Calculated properties

[r2SCAN meta-GGA] lead metastannate (PbSnO3) [R-3]: V/N = 17.4 Å³/atom [experimental value: PbSnO3 (Fd-3m): volume 15.39 Å³/atom (diffraction)]
[PET-MAD-S 1.6 (machine-learned potential)] WAg2Cu intermetallic [Pmmm]: V/N = 15.4 Å³/atom
[HSE06 hybrid DFT] V3Ru [Cmcm]: V/N = 12.9 Å³/atom
[MACE-MPA-0 (machine-learned potential)] gallium carbide (Ga4C3) [R-3m]: V/N = 12.4 Å³/atom
[PET-OMAD-S+D3(BJ) (machine-learned potential)] zinc cyanamide (ZnCN2) [I-42d], -1% uniaxial deformation along [110]: V/N = 12.6 Å³/atom [experimental value: unstrained ZnCN2 (I-42d): volume 13.16 Å³/atom (293 K, diffraction)]
[SCAN] potassium scandium oxide (KScO2) [P6_3/mmc]: V/N = 13.6 Å³/atom
[DFT-LDA] cadmium diarsenide (CdAs2) [I4_122]: V/N = 23.7 Å³/atom
[r²SCAN0] anatase HfO2 [I41/amd], at 6 GPa: V/N = 13.3 Å³/atom [experimental value: HfO2 (P21/c) at ambient pressure: volume 11.53 Å³/atom (diffraction)]
[MACE-MPA-0 (machine-learned potential)] Cd3 Hg1 Se4 Te1 Zn1 [Cm]: V/N = 30.2 Å³/atom
[r²SCAN+D3(BJ)-ATM] calcium oxide (CaO), biaxially strained by +1.6% in the (111) plane: V/N = 13.9 Å³/atom [experimental value: unstrained CaO (Fm-3m): volume 13.92 Å³/atom (298 K, diffraction)]
[r²SCAN+D3(BJ)] 2H-WSe2 [P63/mmc], -3% uniaxial strain along [0001]: V/N = 20.0 Å³/atom [experimental value: unstrained WSe2 (P63/mmc): volume 20.26 Å³/atom (diffraction)]
[MACE-MPA-0 (machine-learned potential)] strontium nickel gallium germanide (SrNiGaGe2) [I4mm]: V/N = 19.5 Å³/atom